- HfSnGe<sub>2</sub>Si<sub>4</sub>O<sub>16</sub> in C2, monoclinic: SevenNet-0 (machine-learned potential) V/N 17.1 Å³ per atom
- titanium monosilicide in Cmmm, orthorhombic: PBEsol V/N 14.1 Å³ per atom
- SnPbZrTiO6 in R3m: r²SCAN+rVV10 V/N 13.4 Å³ per atom
- Zr<sub>2</sub>Hf<sub>2</sub>C<sub>3</sub>N in I4/mmm, tetragonal: PBEsol V/N 12.3 Å³ per atom
- ScTaS<sub>6</sub> in Pm, monoclinic: r²SCAN+D3(BJ) V/N 19.4 Å³ per atom
- CoNiB<sub>2</sub> in Amm2, orthorhombic: PBEsol V/N 7.7 Å³ per atom
- ScInTa<sub>2</sub>O<sub>8</sub> in Cm, monoclinic: r2SCAN V/N 12.8 Å³ per atom
- C49 zirconium disilicide: PBE V/N 16.8 Å³ per atom; vs experiment: volume 16.71 Å³/atom (diffraction)
- ordered Sn<sub>1.5</sub>Ge<sub>0.5</sub>SiN<sub>4</sub> in Pm, monoclinic: PBE V/N 13.9 Å³ per atom
- VBGe2 in P3m1: r2SCAN V/N 15.3 Å³ per atom
- ordered Si<sub>0.375</sub>Ge<sub>0.625</sub> in P-43m, cubic: LDA V/N 20.9 Å³ per atom
- zinc-blende InSb in F-43m: PET-OMat-S+D3(BJ) (machine-learned potential) V/N 35.2 Å³ per atom; vs experiment: volume 34.12 Å³/atom (diffraction)
- ordered Sn<sub>0.5</sub>Ge<sub>0.5</sub>O<sub>2</sub> in I-4m2, tetragonal: MACE-MPA-0 (machine-learned potential) V/N 12.6 Å³ per atom
- Mg<sub>3</sub>ICl<sub>5</sub> in P31m, trigonal: r²SCAN+D3(BJ) V/N 24.8 Å³ per atom
- L10 AuAg: PW91 V/N 18.0 Å³ per atom
- CuPt-ordered Ga<sub>0.5</sub>Al<sub>0.5</sub>As in R3m, rhombohedral: PET-OMat-S (machine-learned potential) V/N 23.7 Å³ per atom